Simulation summary

GGA-PBEsol predicts that Ti2InGa (space group P4/mmm) has a volume per atom of 16.8 A^3/atom.
r²SCAN gives Ni7Cu2 (space group P-62m) a volume per atom of 10.8 A^3/atom.
GGA-PBEsol predicts that Mg5In6Al (space group Immm) has a volume per atom of 22.2 A^3/atom.
GGA-PBEsol predicts that CaMgAg5 (space group I-4m2) has a volume per atom of 19.2 A^3/atom.
HSE06+D3 gives Bi2Te3 (space group Pnma) a volume per atom of 34.8 A^3/atom. Measurements on Bi2Te3 (R-3m) find a volume of 33.87 Å³/atom (diffraction).
PET-OMAD-S (machine-learned potential) gives Ba2Au6Ge3 (space group P-62m) a volume per atom of 22.3 A^3/atom.
HSE gives Y2Au2SiGe (space group Cm) a volume per atom of 20.5 A^3/atom.
PET-OMat-S (machine-learned potential) predicts that MoW5Si2 (space group P-4m2) has a volume per atom of 15.1 A^3/atom.